Simulation summary

When H|Ge3|H at +2.8% strain with 4×10¹² electrons per cm² is calculated with VASP (PBE, rigid bands), the Stark shift of the gap is -16 meV and the gate voltage is 0.638 V.
When ThIr₂Si₂ in I4/mmm is calculated with r2SCAN, the volume is 17.1 Å³/atom.
Experiment gives GaAlO3 (alloy, R-3c) a band gap of 6.45 eV (film, XPS energy-loss onset). When monoclinic GaAlO₃ is calculated with r2SCAN, the theoretical least direct gap is 4.07 eV.
We ran r2SCAN on Hf₂IrPt₅ in P6̄2m and found that its theoretical band gap is 0.00 eV.
When the (0001) face of Th₂Sn in P6₃/mmc is calculated with PBE, the surface energy is 1.20 J/m2.
We ran PBE on LuZrSb in P4/nmm and found that its net magnetic moment is 0.00 μB/atom.
When BaBi₂ in Cmcm is calculated with r2SCAN+rVV10, the volume is 36.7 Å³/atom.
When AcHfN₂ in R3̄m is calculated with r2SCAN, the volume is 15.2 Å³/atom.
We ran HSE06 on PbCuTaS₄ in I4̄ and found that its theoretical least direct gap is 2.17 eV.
When Au/Pt/BaZrO₃ (BO₂ termination, ε = −1%, Ca-modified oxide surface) is calculated with our DFT code (PBEsol), the electron barrier is 1.61 eV.
We ran r2SCAN on EuRhIn2 in Cmcm and found that its density is 8.79 g/cm³, its energy above competing phases is -37 meV/atom, its cohesive energy is 3.76 eV/atom and its states at Fermi level is 0.70 per eV per atom.
We ran r2SCAN on Rh₅Cu₃ in R3̄m and found that its volume is 13.0 Å³/atom.